{"compound": "CuTa6C3S6", "space_group": "C2/m", "method": "PBEsol", "density of states within about 0.4 eV of the Fermi level [states/eV per atom]": 0.267}
{"compound": "Cu3AgPd2", "space_group": "P4/mmm", "method": "HSE06", "density of states within about 0.4 eV of the Fermi level [states/eV per atom]": 0.178}
{"compound": "Cu5Au6", "space_group": "Immm", "method": "r²SCAN", "density of states within about 0.4 eV of the Fermi level [states/eV per atom]": 0.278}
{"compound": "SnV2HfS8", "space_group": "P2/m", "system": "no spin", "method": "rev-vdW-DF2", "density of states within about 0.4 eV of the Fermi level [states/eV per atom]": 0.664}
{"compound": "Ba2Ir2Al7Cd", "space_group": "P2/m", "method": "MS-B86bl", "density of states within about 0.4 eV of the Fermi level [states/eV per atom]": 0.420}
{"compound": "MoTiY2CSi2", "space_group": "P1", "method": "HSE06", "density of states within about 0.4 eV of the Fermi level [states/eV per atom]": 0.343, "spin polarisation near the Fermi level [%]": 3.10, "largest spin moment on one atom [μB]": 0.393}
{"compound": "ZrCoGe", "space_group": "Pnma", "system": "+0.5% biaxial strain in the (001) plane", "method": "r²SCAN", "density of states within about 0.4 eV of the Fermi level [states/eV per atom]": 0.669, "energy relative to the unstrained cell [meV/atom]": 0.639, "mean in-plane stress, positive in tension [GPa]": 1.276}
{"compound": "Ni2MgTe3", "space_group": "P6322", "system": "+1.6% biaxial strain in the (0001) plane", "method": "PBEsol", "density of states within about 0.4 eV of the Fermi level [states/eV per atom]": 0.599, "energy relative to the unstrained cell [meV/atom]": 3.728, "mean in-plane stress, positive in tension [GPa]": 1.883}
{"compound": "Ni3Co2Si10", "space_group": "Immm", "system": "-1.2% biaxial strain in the (001) plane", "method": "r²SCAN", "density of states within about 0.4 eV of the Fermi level [states/eV per atom]": 0.146, "energy relative to the unstrained cell [meV/atom]": 4.285, "mean in-plane stress, positive in tension [GPa]": -4.544}
{"compound": "CrTi2HfC2N2", "space_group": "Cm", "system": "Cm order with 29% unlike pairs", "method": "PBEsol", "density of states within about 0.4 eV of the Fermi level [states/eV per atom]": 0.351, "spin polarisation near the Fermi level [%]": 0.33, "largest spin moment on one atom [μB]": 1.857}
{"compound": "Ag2Au8VNb", "space_group": "P4/mmm", "method": "LDA", "density of states within about 0.4 eV of the Fermi level [states/eV per atom]": 0.531}
{"compound": "Mg2Ge2P3As", "space_group": "Amm2", "system": "P1 order with 50% unlike pairs", "method": "PBEsol", "density of states within about 0.4 eV of the Fermi level [states/eV per atom]": 0.206, "energy relative to the C2 order [meV/atom]": 115.8}
{"compound": "ordered Mo3As0.75P0.25", "space_group": "Fm-3", "method": "r²SCAN", "density of states within about 0.4 eV of the Fermi level [states/eV per atom]": 0.602}
{"compound": "BaMn2Ge2", "space_group": "I4/mmm", "system": "spins ferromagnetic", "method": "PBEsol+SOC", "density of states within about 0.4 eV of the Fermi level [states/eV per atom]": 0.660, "largest spin moment on one atom [μB]": 2.283, "largest orbital moment on one atom, in size [μB]": 0.019, "experiment": "BaMn2Ge2 (I4/mmm): ordered moment 3.66 μB (for Mn, 2 K, neutron powder diffraction)"}
{"compound": "CoRuTa2", "space_group": "P4/mmm", "system": "at 8 GPa", "method": "SCAN", "density of states within about 0.4 eV of the Fermi level [states/eV per atom]": 0.590, "largest spin moment on one atom [μB]": 1.597}
{"compound": "Sc2Fe2CSn2", "space_group": "C2/m", "system": "no spin", "method": "LDA", "density of states within about 0.4 eV of the Fermi level [states/eV per atom]": 0.807}
{"compound": "La2Cu2S5", "space_group": "P42/m", "method": "LDA", "density of states within about 0.4 eV of the Fermi level [states/eV per atom]": 0.332}
{"compound": "Pt2P", "space_group": "P4/mmm", "method": "HSE06", "density of states within about 0.4 eV of the Fermi level [states/eV per atom]": 0.290}
{"compound": "In16MgCa3", "space_group": "Pm", "method": "PBEsol", "density of states within about 0.4 eV of the Fermi level [states/eV per atom]": 0.455}
{"compound": "MoW2NbS8", "space_group": "P3m1", "system": "+1.2% uniaxial strain along [1-100]", "method": "rev-vdW-DF2", "density of states within about 0.4 eV of the Fermi level [states/eV per atom]": 0.201}
{"compound": "Mn2BaPSb", "space_group": "I4mm", "system": "no spin", "method": "LDA", "density of states within about 0.4 eV of the Fermi level [states/eV per atom]": 1.237}
{"compound": "MoP2", "space_group": "Pa-3", "method": "PBEsol+SOC", "density of states within about 0.4 eV of the Fermi level [states/eV per atom]": 0.891, "largest spin moment on one atom [μB]": 1.862, "largest orbital moment on one atom, in size [μB]": 0.045}
{"compound": "LaScNb2Si2", "space_group": "Ima2", "method": "r²SCAN", "density of states within about 0.4 eV of the Fermi level [states/eV per atom]": 0.679}
{"compound": "PbIn3Ru2", "space_group": "Pmna", "method": "rev-vdW-DF2", "density of states within about 0.4 eV of the Fermi level [states/eV per atom]": 0.590}
{"compound": "Co2Zr8N", "space_group": "C2/m", "system": "-2.4% uniaxial strain along [010]", "method": "PBEsol", "remark": "doubtful: the average over energy may be far from the value at the Fermi level itself, and can even change the other way", "density of states within about 0.4 eV of the Fermi level [states/eV per atom]": 0.922}
{"compound": "IrMnLiO6", "space_group": "P-31m", "method": "v2-sregTM", "remark": "doubtful: the average over energy may be far from the value at the Fermi level itself, and can even change the other way", "density of states within about 0.4 eV of the Fermi level [states/eV per atom]": 0.587}
{"compound": "ThMn12-type Fe12La", "method": "HSE06", "density of states within about 0.4 eV of the Fermi level [states/eV per atom]": 0.513, "spin polarisation near the Fermi level [%]": -54.96, "largest spin moment on one atom [μB]": 3.115}
{"compound": "Au5Mn", "space_group": "Pmmn", "system": "spins ferromagnetic", "method": "r²SCAN", "density of states within about 0.4 eV of the Fermi level [states/eV per atom]": 0.306, "spin polarisation near the Fermi level [%]": -20.88, "largest spin moment on one atom [μB]": 4.277}
{"compound": "In4AuAg", "space_group": "Pmma", "method": "HISS", "density of states within about 0.4 eV of the Fermi level [states/eV per atom]": 0.280}
{"compound": "C10H12Cl2AgN4O2", "space_group": "P-1", "system": "at 6 GPa", "method": "LDA", "remark": "doubtful: the average over energy may be far from the value at the Fermi level itself, and can even change the other way", "density of states within about 0.4 eV of the Fermi level [states/eV per atom]": 0.086}
{"compound": "Ge6Si5C5", "space_group": "Cm", "system": "at 4 GPa", "method": "PBEsol", "density of states within about 0.4 eV of the Fermi level [states/eV per atom]": 0.223}
{"compound": "C4H12AgN2O6", "space_group": "C2/c", "method": "vdW-DF-cx", "density of states within about 0.4 eV of the Fermi level [states/eV per atom]": 0.109}